HoCuSi (P63/mmc): theory against experiment

Volume. Calculations give 18.4 Å³/atom with DFT (PBE) and 18.16 Å³/atom with r2SCAN meta-GGA. Measurements give 18.17 Å³/atom (diffraction).